Simulation summary

At the PBEsol level, a CuHf6Te2(10-10) slab [P-62m] (d_slab = 19.5 Å) shows a calculated E_gap of 0.00 eV.

At the PBEsol level, Ga3InHf8C4 [Imm2] shows a formation energy from the elements of -0.81 eV per atom.

According to vdW-DF-cx, the (010) surface of RuCoNi [Pmm2] (8.9 Å film) has a total magnetic moment per atom of 0.56 μ_B/atom.

In the lab, BaSr2Mn2Si4O14 (C2) shows a = 14.59, b = 7.769, c = 5.141 Å (diffraction structure determination, on the paper's own axes). At the HSE06 level, BaSr2Mn2Si4O14 [C2] shows a lattice parameter along the a axis of 14.67 angstrom, a b lattice parameter of 7.786 angstrom and a cell length c of 5.169 angstrom.

At the PET-OMat-S (machine-learned potential) level, Sb substituting for P (site 2 of 2) in CsSiP2O7F [P21] (1 in 8) (remark: doubtful: the cell isn't fully relaxed) shows a ΔE_sub of 4.82 eV.

At the PBEsol+D3(BJ) level, a BiGa3(10-10) slab [P6_3/mmc] (d_slab = 5.7 Å) (remark: doubtful) shows a density of states N(E) averaged over approximately EF ± 0.2 eV of 0.425 states/eV per atom.

According to optPBE-vdW, a NiY2Ge6(010) slab [Amm2] (d_slab = 7.9 Å) has a calculated E_gap of 0.00 eV.

In experiments on undoped SnZnCu2Se4 (I-4), the band gap is 1.05 eV (single crystal, electrolyte electroreflectance). At the HSE06 level, calcium substituting for copper (site 1 of 2) in kesterite-type SnZnCu2Se4 (1/10 substitution) shows a calculated largest energy gap near the Fermi level of 0.616 eV and a calculated HOMO-LUMO energy gap ΔEHL of 0.000 eV.